Computed values

Calculations on Mn2PtCo in C2/m (at 7.5 GPa) with LDA yield a V/N of 11 A^3/atom.

With MACE-MPA-0 (machine-learned potential), we obtain for MnPtNiGe in F-43m a V/N of 14 A^3/atom.

With PET-MAD-S 1.6 (machine-learned potential), we obtain for Hf₂TiNbN₄ in Imma (Imma order with 62% unlike pairs) an enthalpy of formation of -1.7 eV/atom.

With PBE, we obtain for an isolated sheet of TiSeTe (-1% uniaxial strain along a shortest lattice vector) an average nearest-neighbor distance of 2.624 Å, a thickness d from the bottommost to the topmost atom of 3.296 Å, a shortest Ti–X distance (X in the first shell) of 2.537 Å, a d_max from Ti to its first coordination shell of 2.810 Å and an in-plane transverse strain of 0.238 %.

Calculations on bcc Fe in Im-3m (at 8 GPa) with RPBE yield a V/N of 11 A^3/atom. In the lab, Fe (Im-3m) at ambient pressure shows a volume of 11.76 Å³/atom (298 K, diffraction).

With PW91, we obtain for AlBNP in P3m1 (+2% biaxial strain in the (0001) plane) a minimum optical phonon frequency ω_min at the Γ point (imaginary modes negative) of 182.4 1/cm.

With PBE, we obtain for an isolated sheet of SnSb₂S₂Te₂ (remark: doubtful: the k-points may have missed a band edge, or a crossing of bands) an ionization energy of 5.1 eV.

With PBEsol, we obtain for TiSi₂C₃ in Cmc2₁ a v_t (polycrystal) of 5.193 km s⁻¹ and a Debye characteristic temperature from elastic data of 774.2 K.

Calculations on SnGe₂C₃ in Imm2 with PET-MAD-S 1.6 (machine-learned potential) yield an arithmetic mean of the Voigt and Reuss shear moduli of 126.0 GPa, an E_Hill of 300.5 GPa, a VRH Poisson's ratio of 0.193, an empirical Vickers hardness estimate of 19.02 GPa, a v_L (polycrystal) of 7.266 km s⁻¹ and a v_t (polycrystal) of 4.482 km s⁻¹.

Calculations on HfCoNi₂Si₄ in Pm with MACE-MPA-0 (machine-learned potential) yield a minimum optical phonon frequency ω_min at the Γ point (imaginary modes negative) of 65.05 1/cm.

Calculations on delta-HfN with PBE yield a single-crystal elastic constant C44 of 123.9 GPa, a VRH Poisson's ratio of 0.252, a v_L (polycrystal) of 5.924 km s⁻¹, a v_t (polycrystal) of 3.410 km s⁻¹ and a Debye characteristic temperature from elastic data of 498.4 K. Experimentally, it has a C44 of 150 GPa (rock salt), a Poisson's ratio of 0.28 (sound velocity) and a Debye temperature of 291 K (NaCl type, 298 K, diffraction, X-ray Debye-Waller factors).

With PET-OMat-S (machine-learned potential), we obtain for Au₃AgSb in P2/m a minimum optical phonon frequency ω_min at the Γ point (imaginary modes negative) of 16.04 1/cm.

Calculations on Nb₂RuCu in P4/mmm with PBEsol yield a V/N of 15 A^3/atom.

Calculations on ordered Ge₀.₅Si₀.₅O₂ in P2₁ (-3.6% biaxial strain in the (100) plane) with PBE+D3 yield a directionally averaged hole effective mass (harmonic mean) of 2.442 m_0, an elastic strain energy of 7.135 meV per atom and a mean in-plane stress (negative in compression) of -2.508 GPa.

With rSCAN, we obtain for IrWO₅ in Amm2 (+0.8% biaxial strain in the (001) plane) a V/N of 13 A^3/atom.

Calculations on ordered HfS₁.₇₅Se₀.₂₅ in P3m1 (-0.75% biaxial strain in the (0001) plane) with r2SCAN+rVV10 yield a computed smallest valence-to-conduction band gap at the same k-point of 1.321 eV.

With HSE06@PBE, we obtain for ordered W₀.₅Mo₀.₅O₃ in Fm-3m (+2.4% biaxial strain in the (001) plane) (remark: doubtful: the smearing may have much effect on the result) a computed bandgap of 1.6 eV.

With PBE, we obtain for MnS in Cmc21 (remark: doubtful) a directionally averaged hole effective mass (harmonic mean) of 1.153 m_0.

Calculations on an isolated sheet of ZrSeTe (on the lattice of MoSeTe) with PBE (remark: doubtful) yield a workfunction of 4.4 eV.

With LDA, we obtain for NbMoSe₄ in P-6m2 a near-Fermi-level density of states (DOS, window half-width ≈ 0.2 eV) of 0.466 states/eV per atom.

With LDA, we obtain for wurtzite GaAs a computed bandgap of 0.5 eV. Measurements on GaAs (F-43m) find a band gap of 1.42 eV (298 K, direct).

With PBE, we obtain for MnFeAs in P4/nmm a net spin moment of 0.0 Bohr magnetons per atom.

Calculations on NbTi₃Si₈ in Pmm2 with PBEsol yield a near-Fermi-level density of states (DOS, window half-width ≈ 0.4 eV) of 0.331 states/eV per atom.

Calculations on In3AlO6 in R3 with HSE06@PBE yield a computed smallest valence-to-conduction band gap at the same k-point of 3.141 eV.

With PBEsol, we obtain for LaBiAl₂O₆ in Fm-3m (on the lattice of LaYAl2O6) an average nearest-neighbor distance of 2.018 Å and a mean distance between the bismuth site and the 12 closest atoms of 2.635 Å.

With PBE, we obtain for Li₂MoO₄ in Fd-3m an enthalpy of formation of -2.2 eV/atom. When Li2MoO4 (R-3) is measured, the formation enthalpy is -1520 kJ/mol, or -2.251 eV/atom (298.15 K, National Bureau of Standards evaluation of thermochemical measurements).

Calculations on AuSn₈Sb in C222 with r2SCAN yield a d_max from Au to its first coordination shell of 2.952 Å.

With optB88-vdW, we obtain for ordered Sn₀.₂₅Si₀.₂₅Ge₀.₅ in P-4m2 a V/N of 26 A^3/atom.

With LDA, we obtain for Pb₂TiVS₆ in Pmm2 (+1.6% biaxial strain in the (001) plane) a V/N of 21 A^3/atom.

Calculations on ordered CdSe₀.₅Te₀.₅ in P3m1 (+3% biaxial strain in the (0001) plane) with GW (G₀W₀@PBE) yield a computed smallest valence-to-conduction band gap at the same k-point of 0.694 eV.

With rev-vdW-DF2, we obtain for SnReSe₄ in P3m1 (on the lattice of SnReS4) an average nearest-neighbor distance of 2.589 Å and a mean distance between the selenium site and the 3 closest atoms of 2.590 Å.

With PW91, we obtain for GaAlPSb in Pmm2 (-2% biaxial strain in the (010) plane) a computed smallest valence-to-conduction band gap at the same k-point of 0.357 eV.